Calculated properties

Task: estimate the GGA-PBEsol result for face-centered cubic Cu.
Answer: atomic volume 11.3 Å^3/atom
As measured, it has a volume of 11.58 Å³/atom (diffraction).

Task: estimate the GGA-PBE result for CoLiO2 (P4/mmm).
Answer: atomic volume 8.2 Å^3/atom
In the lab, CoLiO2 (R-3m) shows a volume of 8.04 Å³/atom (298 K, diffraction).

Task: estimate the r²SCAN+rVV10 result for AlBNP (P-6m2).
Answer: atomic volume 15.6 Å^3/atom

Task: estimate the MACE-MPA-0 (machine-learned potential) result for ScBi2AlO6 (R3).
Answer: atomic volume 14.8 Å^3/atom

Q: What does GGA-PBEsol give for Zr4Al2CN (P312)?
A: The atomic volume is 16.5 Å^3/atom.

Q: What does GGA-PBEsol give for La2RuAlO6 (P4/mmm) (at 3 GPa)?
A: The atomic volume is 11.3 Å^3/atom.

Task: estimate the r²SCAN result for HfO2 (Pbcn).
Answer: atomic volume 12.1 Å^3/atom
Experimentally, HfO2 (P21/c) has a volume of 11.53 Å³/atom (diffraction).

Q: What does GGA-PBE give for hexagonal close-packed Pt?
A: The atomic volume is 15.7 Å^3/atom.
Measurements on Pt (Fm-3m) find a volume of 15.09 Å³/atom (diffraction).

Q: What does GGA-PBEsol give for Ga5In2P7 (R3m)?
A: The atomic volume is 21.6 Å^3/atom.

Task: estimate the PET-OMat-S (machine-learned potential) result for Al6CoIr3 (P3m1).
Answer: atomic volume 15.3 Å^3/atom

Q: What does LDA give for Ge2CO6 (C2)?
A: The atomic volume is 10.6 Å^3/atom.

Q: What does GFN1-xTB (tight binding) give for rock-salt PbTe (Fm-3m) (-0.5% biaxial strain in the (001) plane)?
A: The atomic volume is 29.9 Å^3/atom.
Measurements on unstrained PbTe (Fm-3m) find a volume of 33.61 Å³/atom (298 K, diffraction).

Task: estimate the PET-MAD-S 1.6 (machine-learned potential) result for CdTe (P6422).
Answer: atomic volume 31.4 Å^3/atom
Experimentally, CdTe (F-43m) has a volume of 34.01 Å³/atom (diffraction).

Task: estimate the vdW-DF-cx result for ordered Mg0.5Hg0.5S (R3m) (under biaxial strain of -3% in the (0001) plane).
Answer: atomic volume 23.9 Å^3/atom

Task: estimate the PET-MAD-S 1.6 (machine-learned potential) result for Ag2CuIS3Te (Cm).
Answer: atomic volume 24.8 Å^3/atom

Q: What does PET-OMat-S (machine-learned potential) give for N7TiZr6 (R-3m)?
A: The atomic volume is 11.8 Å^3/atom.